Simulation summary

In experiments on CdTe (P63mc), the band gap is 1.47 eV (film, UV-Vis absorption).
Q: What does HSE06@PBE give for hexagonal CdTe?
A: The calculated band gap is 1.48 eV.

As measured, WS2 (R3m) has an optical gap of 2.07 eV (3R).
Q: What does DFT-LDA give for rhombohedral WS₂?
A: The calculated band gap is 0.83 eV.

As measured, bulk PbF2 (phase not stated) has a band gap of 5.8 eV (300 K).
Task: estimate the DFT-LDA result for the (010) face of orthorhombic PbF₂ (slab thickness = 5.8 Å).
Answer: calculated band gap 4.30 eV

Task: estimate the rev-vdW-DF2 result for a nanosheet of WMoO₆ (tungsten molybdenum oxide) in No. 6 (1L).
Answer: calculated band gap 1.16 eV

Q: What does r²SCAN give for the (001) face of W₂MoSi₆ (tungsten molybdenum silicide) in No. 21 (slab thickness = 19.8 Å)?
A: The calculated band gap is 0.00 eV.

Task: estimate the PW91 result for a (112̄0)-oriented slab of Sb (roughly 9 angstroms thick).
Answer: calculated band gap 0.00 eV

Task: estimate the HSE06@PBE result for BaSrHf₂O₆ (barium strontium hafnium oxide) in No. 121.
Answer: calculated band gap 5.73 eV

Task: estimate the GGA-PBEsol result for the (110) face of Co-Pd-Ni compound CoPd₂Ni in No. 47 (slab thickness = 8.5 Å).
Answer: calculated band gap 0.00 eV

Q: What does DFT-LDA give for a nanosheet of SnGeSe₂ in No. 26 (3-layer slab)?
A: The calculated band gap is 0.43 eV.

Task: estimate the HSE06@PBE result for Ga₁₀AlSbP₁₂ in No. 1.
Answer: calculated band gap 0.74 eV

Experiment gives bulk MgTiO3 (geikielite, R-3) a band gap of 3.7 eV.
Q: What does DFT-LDA give for the (0001) surface of geikielite (MgTiO3) in R-3 (4.6 Å film)?
A: The calculated band gap is 3.36 eV.

Experimentally, bulk ZnSnSb2 (chalcopyrite, I-42d) has a band gap of 0.4 eV (298 K).
Q: What does HSEsol give for the (110) face of ZnSnSb₂ (zinc tin antimonide) in No. 122 (slab thickness = 4.4 Å)?
A: The calculated band gap is 1.01 eV.